Simulation summary

* ZnIn2SeS3 (space group Cm, #8): PET-OMat-S (machine-learned potential) volume 26 Å³/atom
* Fe3CoRh4As8 (space group Cm, #8): r²SCAN volume 14 Å³/atom
* Hf3Ir3Co3Al2In (space group Imm2): HISS volume 15 Å³/atom
* CdSe (cadmium selenide) (space group Pmmn, #59): Stillinger-Weber (force field) volume 32 Å³/atom; vs experimental value: CdSe (P63mc): volume = 28.05 Å³/atom (diffraction)
* Ga2AlAsSb2 (space group P1, #1): PET-OMAD-S (machine-learned potential) volume 27 Å³/atom
* U2Co2Sn (space group P4/mbm, #127): optPBE-vdW (remark: doubtful) volume 18 Å³/atom
* Zr3Ni4Si3Ge (space group Imm2, #44): GGA-PBEsol volume 14 Å³/atom
* Rb2KTa2NbO9 (space group P3m1, #156): GGA-PBEsol volume 13 Å³/atom